Calculated properties

Task: estimate the r²SCAN result for Zn2PtO4 (Cmmm).
Answer: formation enthalpy -1.15 eV per atom

Q: What does GGA-PBEsol give for TiVTc4 (P4/mmm)?
A: The formation enthalpy is -0.25 eV per atom.

Experiment gives NaMgH3 (Pnma) a formation enthalpy of -145 kJ/mol, or -0.301 eV per atom (from hydrogen's equilibrium pressures).
Task: estimate the HSE result for perovskite sodium magnesium hydride.
Answer: formation enthalpy -0.25 eV per atom

When AlP (F-43m) is measured, the formation enthalpy is -160 kJ/mol (298 K, thermochemical tables).
Q: What does r²SCAN give for zinc-blende aluminum phosphide (F-43m)?
A: The formation enthalpy is -0.76 eV per atom.

Q: What does r²SCAN+U give for MgMnO3 ilmenite?
A: The formation enthalpy is -2.39 eV per atom.

Task: estimate the r²SCAN result for Y2BiO2 (I4/mmm).
Answer: formation enthalpy -2.94 eV per atom

Task: estimate the r²SCAN result for La3Mg2 (I4/mmm).
Answer: formation enthalpy -0.10 eV per atom

Q: What does r²SCAN+U give for HgNiO3 (R-3)?
A: The formation enthalpy is -0.54 eV per atom.

Task: estimate the r²SCAN result for LiHoMgWN4 (Pna2_1).
Answer: formation enthalpy -1.20 eV per atom

Task: estimate the r²SCAN result for Mg5Ag2Sb4 (P-42m).
Answer: formation enthalpy -0.36 eV per atom

Task: estimate the r²SCAN result for CaLaNiN2 (Pnma).
Answer: formation enthalpy -1.02 eV per atom

Task: estimate the HSE06+D3 result for Zn2SbI (I-42d).
Answer: formation enthalpy -0.21 eV per atom

As measured, Ag2CdSnSe4 (orthorhombic, Cmc21) has a formation enthalpy of -300.8 kJ/mol (298 K, EMF).
Task: estimate the r²SCAN result for Ag2CdSnSe4 (P2/m).
Answer: formation enthalpy -0.36 eV per atom

Task: estimate the HSE06+D3 result for GeSbSe2F (C2/m).
Answer: formation enthalpy -0.74 eV per atom

Q: What does r²SCAN give for MnNi4Ga2Al (R-3m)?
A: The formation enthalpy is -0.45 eV per atom.

Q: What does r²SCAN give for Al3Ge (Cmcm)?
A: The formation enthalpy is 0.04 eV per atom.